Simulation summary

[r²SCAN] MgMoAl2 (space group I4/mmm): volume = 15.6 Å³ per atom
[r²SCAN] AgI (space group F-43m): static dielectric constant = 6.6; vs expt.: static permittivity = 7 (zinc blende)
[BSE on r2SCAN] NOF3 (space group Cc, No. 9): linear dichroism of the F K edge = 10.123 Mb, depth of the F K edge's first peak under the conduction band by the Bethe-Salpeter equation = 7.2 eV
[r2SCAN+rVV10] ZrSe2S (space group P21/m): electron effective mass = 0.33 electron masses
[r2SCAN, from the Fermi surface] AlV4C3 MAX phase: mean plasma frequency = 2.52 eV
[GGA-PBEsol] cubic perovskite NbBaO3, wavelength: 633, thickness: 10: mean absorption of a small sphere in water from 400 to 700 nm = 7.7 μm² per μm³, mean absorption of a small sphere in water from 700 to 1350 nm = 47.9 μm² per μm³, mean ε2 of the transitions between bands from 800 to 2500 nm = 0.3
[r²SCAN] sodium lead fluoride Na2PbF6 (space group P-31m, No. 162): volume = 14.2 Å³ per atom
[a learned potential, at 300 K with vibrations, on a structure that the potential relaxed and DFT didn't] lutetium rhodium palladium germanide LuRhPdGe2 (space group I-4m2, No. 119): volume at 300 K with vibrations by a learned potential = 17.22 Å³ per atom
[r²SCAN] strontium aluminum hydride SrAl2H2 (space group P-3m1, No. 164): volume = 16.9 Å³ per atom; vs expt.: volume = 16.75 Å³/atom (diffraction)
[GGA-PBEsol] strontium hafnium phosphide SrHf3P4 (space group R-3m, No. 166): phonon-limited resistivity at 300 K along the best direction = 35.45 μΩ cm, ratio of the highest to the lowest resistivity by direction = 1.74, phonon-limited resistivity at 77 K by Ziman's formula = 7.10 μΩ cm, rise of the phonon-limited resistivity with temperature at 300 K = 0.37 % per K, Drude lifetime of the electrons at 300 K = 9.7 fs, plasma energy in PBEsol = 3.49 eV
[r²SCAN] LiCo2Ge (space group Fm-3m): spin polarisation of the current, negative for the minority spin = 0.0 %, lowest plasma frequency of any direction = 5.37 eV, highest plasma frequency of any direction = 5.37 eV, resistivity times mean free path = 9.6 10⁻¹⁶ Ω m², resistivity times mean free path, along the best axis = 9.6 10⁻¹⁶ Ω m², resistivity times mean free path, along the worst axis = 9.6 10⁻¹⁶ Ω m²
[GGA-PBEsol] NiAs-type ScTe: phonon-limited resistivity at 300 K along the best direction = 34.92 μΩ cm, ratio of the highest to the lowest resistivity by direction = 1.60, phonon-limited resistivity at 77 K by Ziman's formula = 8.07 μΩ cm, rise of the phonon-limited resistivity with temperature at 300 K = 0.357 % per K, Drude lifetime of the electrons at 300 K = 10.1 fs, plasma energy in PBEsol = 3.23 eV
[GGA-PBEsol] lanthanum yttrium antimonide La3YSb2 (space group P-4m2, No. 115): formation energy = -0.87 eV per atom
[r²SCAN] PdAl2 (space group Fm-3m): ratio of the second-greatest to the greatest of the three principal plasma energies = 1
[r²SCAN] rubidium rhodium hydride RbRhH3 (space group Pm-3m, No. 221): volume = 11.2 Å³ per atom
[r²SCAN] WAsSe (space group Amm2): magnetic moment = 0.00 μB per atom
[r²SCAN] Cs3GeI3Br2 (space group Amm2, No. 38): formation energy = -1.43 eV per atom
[GGA-PBEsol] Zr2B2S (space group R-3m): phonon-limited resistivity at 300 K along the best direction = 13.79 μΩ cm, ratio of the highest to the lowest resistivity by direction = 4.63, phonon-limited resistivity at 77 K by Ziman's formula = 1.56 μΩ cm, rise of the phonon-limited resistivity with temperature at 300 K = 0.44 % per K, Drude lifetime of the electrons at 300 K = 16.1 fs, plasma energy in PBEsol = 4.03 eV
[r²SCAN] CaGa2Ge2 (space group P-3m1): volume = 21.6 Å³ per atom
[r²SCAN] Ti4CN3 (space group Pm-3m, No. 221): formation energy = -1.73 eV per atom
[HSE] AgSeF5 (space group Fmm2, No. 42): calculated least direct gap = 4.93 eV
[r²SCAN] garnet-type Sc2Ca3Ge3O12: electronic permittivity = 3.54, lowest optical vibration at Γ = 105 cm⁻¹, highest vibration at Γ, with the longitudinal shift = 826 cm⁻¹, mean frequency of the polar vibrations = 248 cm⁻¹
[r²SCAN] ordered Hf0.5Ti0.5Ru (space group R-3m, No. 166): magnetic moment = 0.00 μB per atom
[vdW-DF3-opt2] TiOF2 (space group P4/mmm, No. 123): magnetic moment = 0.00 μB per atom